Simulation summary

compound & space group & case & functional & remark & result & measured \\
\hline
TaSe$_2$H & R3m & - & GW (G0W0@HSE06) & - & calculated direct band gap 3.013 eV & - \\
Ag2CdGeS4 & I-4 & - & TM & doubtful: it includes the strain energy of another functional's geometry & heat of formation -0.31 eV/atom & - \\
GeSi3 & P-4m2 & +0.75% biaxial strain in the (001) plane & r2SCAN & doubtful: two programs disagree under PBEsol & isotropic average of the lattice thermal conductivity tensor at 300 K 84.19 W/m·K; c-axis component of the lattice thermal conductivity tensor at 300 K 70.81 W/m·K & Si0.75Ge0.25 (alloy, amorphous): thermal conductivity 0.76 W/(m K) (298 K, sputtered film, out-of-plane) \\
BaIn$_4$Ge$_2$Si & P4/mmm & - & PBEsol & - & V/N 25.7 Å3/atom & - \\
Ba$_2$CdH$_6$ & P$\bar{3}$m1 & - & WC+SOC & - & hole eff. mass (directional harmonic avg.) 0.440 m0 & - \\
AlAsO$_4$ & I4$_1$md & - & r2SCAN & doubtful: two programs disagree under PBEsol & calculated direct band gap 1.582 eV & - \\
CuAgHgGeS$_3$Te & P1 & - & PBEsol & - & heat of formation -0.22 eV/atom & - \\
Sb2O5 & Fdd2 & -2% biaxial strain in the (001) plane & PET-OMAD-S (machine-learned potential) & - & V/N 14.3 Å3/atom & unstrained Sb2O5 (C2/c): volume 11.37 Å³/atom (diffraction) \\